Simulation summary

| crystal | symmetry | theory | remark | result | lab value |
|---|---|---|---|---|---|
| triclinic Li₂MgC₂O₆ | P1̄ | HSE | - | cell volume per atom 9.4 Å3/atom | - |
| cubic rubidium perchlorate | F4̄3m | GGA-PBE | - | net magnetization 0.00 μ_B/atom | - |
| ScRh6Si4 | P-6m2 | r²SCAN | - | cell volume per atom 14.1 Å3/atom | - |
| tetragonal Zn₄AgRh₂Ru | I4/mmm | r²SCAN | - | crystal density 10.24 g cm⁻³; cohesive energy 3.47 eV atom⁻¹; total density of states (TDOS) at E_F 0.722 per eV per atom | - |
| hexagonal ReCoO₄Br | P6₃mc | r²SCAN | the magnetic order is undecided | net magnetization 0.43 μ_B/atom | - |
| SrGeN2 | I-4m2 | r²SCAN | - | formation energy from the elements -0.48 eV atom⁻¹ | - |
| Ca3AsCl3 | Pm-3m | r2SCAN+rVV10 | - | net magnetization 0.00 μ_B/atom | - |
| LuCoGe2 | Cmcm | r²SCAN | - | crystal density 9.32 g cm⁻³; energy relative to the most stable decomposition products 51 meV atom⁻¹; cohesive energy 4.72 eV atom⁻¹; total density of states (TDOS) at E_F 0.40 per eV per atom | - |
| NaMoF6 | Fm-3m | r²SCAN | - | cell volume per atom 18.0 Å3/atom | volume 17.19 Å³/atom (diffraction) |
| orthorhombic LiKSe | Pnma | HSE | - | formation energy from the elements -1.29 eV atom⁻¹ | - |
| SbCl3 | Pnma | r2SCAN+D4 | - | cell volume per atom 29.2 Å3/atom | - |
| hexagonal ScCu₃S₃ | P6₃/mmc | HSE | - | cell volume per atom 16.8 Å3/atom | - |
| rhombohedral Cr₃AsS₇ | R3 | r²SCAN | - | highest magnetic moment on any atom 2.78 Bohr magnetons; magnetization 0.53 T; ferromagnetic stabilization energy relative to the lowest competing magnetic order 53.7 meV per magnetic atom | - |
| NbV | Fd-3m | GGA-PBE | - | cell volume per atom 15.9 Å3/atom | - |
| LiYTeSe | C2/m | HSE | - | formation energy from the elements -1.70 eV atom⁻¹ | - |
| orthorhombic TaTi₂O₆Br | Cmcm | r2SCAN+rVV10, averaged at 300 K | - | average hole effective mass 2.70 m0 | - |
| monoclinic ZnCaF₄ | P2/c | r²SCAN | - | crystal density 4.03 g cm⁻³; cohesive energy 4.58 eV atom⁻¹ | - |
| SrInAlAs2 | P-3m1 | r2SCAN+rVV10 | - | crystal density 4.80 g cm⁻³; energy relative to the most stable decomposition products 53 meV atom⁻¹; cohesive energy 3.69 eV atom⁻¹ | - |
| Suzuki-phase FeNa₆Cl₈ | - | r2SCAN+rVV10 | - | net magnetization 0.00 μ_B/atom | - |
| tetragonal FeLiSe₂ | I4̄2d | r2SCAN+rVV10 | - | cell volume per atom 22.6 Å3/atom | - |
| hexagonal Pd₂RuSc₆ | P6̄2m | GGA-PBE | - | cell volume per atom 20.5 Å3/atom | - |
| SbSeOF7 | P1 | r2SCAN+D4 | - | formation energy from the elements -2.08 eV atom⁻¹ | - |
| rhombohedral NiICl | R3m | r2SCAN+rVV10 | - | formation energy from the elements -0.66 eV atom⁻¹ | - |
| orthorhombic GaNiFe₂ | Imma | GGA-PBE | - | cell volume per atom 11.9 Å3/atom | GaNiFe2 (Fm-3m): volume 12.07 Å³/atom (diffraction) |